Calculated properties

## chalcopyrite CuGaTe2 in No. 122, under uniaxial strain of +1% in the [110] direction, other dimensions fixed
r2SCAN meta-GGA results
hole effective mass mh* harmonically averaged over directions: 0.168 m₀
total energy per atom referenced to zero strain: 0.821 meV per atom
uniaxial stress (+ tensile, − compressive): 0.957 GPa
measured: CuGaTe2 (I-42d): hole mass 0.65 m_e (powder, doped, 300 K, density-of-states mass from measured Seebeck and Hall data)

## CO2 in No. 60, 1 GPa
HLE17 results
remark: doubtful
hole effective mass mh* harmonically averaged over directions: 3.877 m₀

## CsRbI2O6 in No. 6
mBJ results
hole effective mass mh* harmonically averaged over directions: 0.999 m₀
median photon energy of the optical transitions: 9.866 eV

## C18H4F4N4S4 in No. 2, 1 GPa
rVV10 results
hole effective mass mh* harmonically averaged over directions: 1.609 m₀

## SnGa4O7 in No. 7
r2SCAN meta-GGA results
remark: doubtful
hole effective mass mh* harmonically averaged over directions: 2.194 m₀

## Rb2MoOCl5 in No. 107, ε_biax = +2% in the (110) plane
OFR2 results
remark: doubtful
hole effective mass mh* harmonically averaged over directions: 2.390 m₀

## C5H6N4S in No. 4
DFT-LDA results
hole effective mass mh* harmonically averaged over directions: 4.189 m₀

## Li5PO in No. 123
DFT-LDA results
hole effective mass mh* harmonically averaged over directions: 0.365 m₀

## C22H2F10O2Se3 in No. 2
PBEsol+D3(BJ) results
hole effective mass mh* harmonically averaged over directions: 7.906 m₀

## K5AgO2Se in P4/mmm, -1% uniaxial strain along [001]
DFT-LDA results
remark: doubtful
hole effective mass mh* harmonically averaged over directions: 2.018 m₀

## SiO2 in P21, +1.5% shear strain between [100] and [010]
r2SCAN meta-GGA results
hole effective mass mh* harmonically averaged over directions: 2.700 m₀
total energy per atom referenced to zero strain: 0.310 meV per atom
shearing stress (τ): 0.406 GPa

## LaAlF6 in No. 225, under uniaxial strain of +2% in the [110] direction, other dimensions fixed
HSE06 hybrid DFT results
remark: doubtful
hole effective mass mh* harmonically averaged over directions: 5.783 m₀

## BaSr5O6 in No. 12
r2SCAN meta-GGA results
remark: doubtful
hole effective mass mh* harmonically averaged over directions: 1.168 m₀

## CuZnHgBTe4 in No. 82
DFT (PBEsol) results
hole effective mass mh* harmonically averaged over directions: 0.125 m₀

## AlLuO3 in R-3c
SCAN results
hole effective mass mh* harmonically averaged over directions: 1.036 m₀

## Mg2AgBr5 in Cmcm
vdW-DF2 results
remark: doubtful
hole effective mass mh* harmonically averaged over directions: 1.640 m₀